We ran AMSET without the carriers' screening of phonons (r2SCAN's bands fitted to HSE06's, with spin-orbit coupling) on BaLaThCu3Sb4 (Cc) (temperature: 300, bands: hse06, carriers: holes, doping: 19) and found that its AMSET-calculated hole mobility μh at room temperature is 133 cm2/V·s, its second-best-axis μp at room temperature computed with AMSET is 137 cm2/V·s, its POP share of the total hole scattering rate at room temperature (pure crystal) is 95 %, its intrinsic hole–polar-phonon scattering rate at room temperature is 19.0 per ps, its AMSET-calculated mobility at room temperature for a hole concentration of 10¹⁹ cm⁻³ is 96 cm2/V·s and its AMSET-predicted p-type electrical conductivity at a carrier density of 10¹⁹ cm⁻³ and T = 300 K is 153 S/cm. When RhSiTe (P2_1/c) is calculated with HSEsol, the ε(0) is 23.9. When Pt5AsSe3 (Pc) is calculated with r2SCAN meta-GGA, the shear modulus is 52 GPa and the tensile modulus is 139 GPa. When Ti7Al (P-6m2) is calculated with r2SCAN meta-GGA, the ΔHf is -0.11 eV per atom. We ran r2SCAN meta-GGA on HoCoNi2B2 (Cmmm) (remark: 4f moments left out) and found that its magnetic moment is 0.00 μB per atom. When B-Ta2O5 (C2/c) is calculated with r2SCANh, the volume is 11.9 Å^3/atom. Experiment gives Ta2O5 (Pmmm) a volume of 12.73 Å³/atom (diffraction). We ran r2SCAN meta-GGA on BaN2 (C2/c) and found that its density is 4.93 g/cm3, its formation energy ΔEcp relative to the most competing phases is -237 meV per atom, its atomisation energy per atom is 4.54 eV per atom and its DOS at the Fermi level is 0.21 per eV per atom. When Li3Cu2O4 (C2/m) is calculated with r2SCAN meta-GGA, the ΔHf is -1.43 eV per atom. When LaScNb6O12 (P-31m) is calculated with r2SCANh, the calculated bandgap is 1.91 eV. When Ta2O3Cl3 (P4/mmm) (gap: G0W0, wavelength: 589, thickness: 500) is calculated with r2SCAN meta-GGA, the calculated EP at the smallest direct gap is 0.00 eV. We ran HSE06 with spin-orbit coupling on LaBe2B3O8 (P1) and found that its difference between the direct and fundamental band gaps (HSE06+SOC) is 0.17 eV and its Eg(HSE06) − Eg(HSE06+SOC) is 0.00 eV. When Lu2Ti2O7 (C2/m) is calculated with HSE06 hybrid DFT, the volume is 14.2 Å^3/atom. We ran r2SCAN meta-GGA on RbBiO3 (Pm-3m) and found that its volume is 15.3 Å^3/atom. When ZnGa2GeN4 (Cmc21) is calculated with r2SCAN meta-GGA, the density is 6.08 g/cm3, the formation energy ΔEcp relative to the most competing phases is 16 meV per atom and the atomisation energy per atom is 4.23 eV per atom. When CsTlTi4V6O24 (R-3) is calculated with HSE06 hybrid DFT, the calculated smallest direct gap is 3.70 eV, the density is 3.69 g/cm3 and the formation energy ΔEcp relative to the most competing phases is -6 meV per atom. We ran r2SCAN+D4 on La2HAsO2 (Cmcm) and found that its ΔHf is -2.50 eV per atom. We ran r2SCAN meta-GGA on MgCo2O4 (Pnma) and found that its κL along a at room temperature (BTE, r2SCAN) is 6.82 W/(m K), its b-axis κl at room temperature obtained by solving the BTE with the r²SCAN functional is 26.07 W/(m K), its phonon thermal conductivity along the c axis at room temperature from r2SCAN Boltzmann transport calculations is 9.68 W/(m K), its Λ at κ_cum/κL = 0.5 (r2SCAN phonon BTE, 300 K) is 24.2 nm, its average LTC at room temperature excluding isotope scattering, from r2SCAN Boltzmann transport calculations is 14.40 W/(m K) and its four-phonon contribution to the total scattering rate of heat-carrying phonons at room temperature (BTE, r2SCAN) is 8.6 %. We ran r2SCANh on Ag6Hg2ZrTiNb6O24 (R3) and found that its volume is 12.2 Å^3/atom. When LiTaN2 (R-3m) (temperature: 300, carriers: holes, doping: 19) is calculated with AMSET in r2SCAN with spin-orbit coupling, the thermoelectric power from AMSET for 10¹⁹ holes/cm³ at room temperature is 406 μV/K. We ran r2SCAN meta-GGA on Pt6Si5 (100) (P2_1/m) and found that its surface energy σ is 1.52 J m⁻². When MgTa3N4 (01-14) (P-3m1) is calculated with r2SCAN meta-GGA, the work function is 3.14 eV. We ran r2SCAN meta-GGA on TiAl3B8 (P6/mmm) and found that its magnetic moment is 0.00 μB per atom. We ran r2SCAN meta-GGA on Mo5SiP4 (P-6m2) and found that its bulk elastic modulus is 225 GPa. When Fe2OsTe6 (P-31m) (temperature: 300) is calculated with Boltzmann equation in r2SCAN, the lattice thermal conductivity (κxx + κyy + κzz)/3 at room temperature in r2SCAN is 10.7 W/(m K), the minimum principal component of κph(300 K) from the BTE at the r²SCAN level is 9.95 W/(m K), the lattice thermal conductivity anisotropy ratio κ_max/κ_min at room temperature (BTE, r2SCAN) is 1.22, the mean relative phonon linewidth at room temperature (BTE, r2SCAN) is 0.36 % and the coherence fraction κC/(κP + κC) at room temperature from r2SCAN BTE calculations is 1.06 %.